B1WC predicts that InCuSeS (Pmm2, no. 25) (3/3 superlattice) has a computed electronic band gap of 0.74 eV. In the lab, InCuSeS (I-42d) shows a band gap of 1.25 eV (powder, diffuse reflectance).
DFT (r2SCAN) predicts that ordered MnCoPtAl₀.₅Ga₀.₅ (Pmn2₁, no. 31) (2/2 superlattice) (remark: doubtful: it includes the strain energy of another functional's geometry) has a ΔEf of -0.64 eV/atom.
PET-OMat-S (machine-learned potential) gives Ta2Si3 (C2/m) a mean atomic volume of 15.3 A^3/atom.
LAK gives ordered CrCoSi₀.₅Ge₀.₅ (P3̄m1, no. 164) (2/2 superlattice) (remark: doubtful: it includes the strain energy of another functional's geometry) a ΔEf of 0.08 eV/atom.
BLYP predicts that Ag2BiSb (Pmma) (1 + 1 superlattice) has a ΔEf of 0.17 eV/atom.
DFT-LDA predicts that a two-dimensional crystal of tin zinc sulfide SnZnS₂ (bilayer, 180° twist, S above a hollow site) (remark: doubtful) has a workfunction of 3.64 eV.
DFT (r2SCAN) predicts that NbIr₃ intermetallic (P6₃/mmc, no. 194) has a calculated density of 18.75 g/cm3, an average nearest-neighbor distance of 2.735 Å, a unit-cell parameter a of 5.544 Å, a unit-cell edge length c of 4.454 Å and a mean interatomic distance between iridium and its 12 nearest neighbouring atoms of 2.755 Å. When NbIr3 (L12, Pm-3m) is measured, the density is 18.8 g/cm³.
PET-OMat-S (machine-learned potential) predicts that Hf6SnGeN2 (Amm2) (1 + 1 superlattice) has a GH of 70.29 GPa, an E_VRH of 182.6 GPa, a maximum zone-centre vibrational frequency of the computational cell of 498.5 cm^-1, a Poisson's ratio νH in the Hill approximation of 0.299, a polycrystalline P-wave velocity of 4.412 km/s and a transverse elastic wave velocity in the polycrystal of 2.363 km/s.
HSEsol predicts that the titanium tungsten nitride TiW₂N (P4/nmm, no. 129) has a DOS within ~0.4 eV of EF of 0.443 states/eV per atom.
DFT (r2SCAN) predicts that GdErB3C2 (Amm2) (1 + 1 superlattice) has a computed electronic band gap of 0.00 eV.
DFT (r2SCAN) gives the strontium palladium zinc germanide Sr₂Pd₄ZnGe₃ (P4̄m2, no. 115) a unit-cell parameter a of 4.424 Å, a unit-cell edge length c of 10.06 Å, a calculated density of 7.456 g/cm3, an average nearest-neighbor distance of 2.693 Å and a mean interatomic distance between palladium and its 4 nearest neighbouring atoms of 2.540 Å.
TASK gives Ir₃PtCo₂ intermetallic (P3m1, no. 156) a DOS within ~0.4 eV of EF of 0.946 states/eV per atom, a spin polarization near EF of -18.08 % and a largest local spin magnetic moment μ_spin of 2.073 Bohr magnetons.
r2SCAN+SOC predicts that Sc2RuCu (Fm-3m) has a DOS within ~0.4 eV of EF of 0.515 states/eV per atom.
PET-OMat-S (machine-learned potential) gives the iridium tin sulfide IrSnS (P2₁/c, no. 14) a Debye temperature derived from elastic moduli of 350.7 K.
TM gives a sheet of CrSCl (two layers, parallel, Cl over Cr) (remark: doubtful) a largest local spin magnetic moment μ_spin of 2.967 Bohr magnetons.
DFT (PBEsol) gives Ca₂Pt₂Cd intermetallic (Immm, no. 71) a ΔEf of -0.79 eV/atom.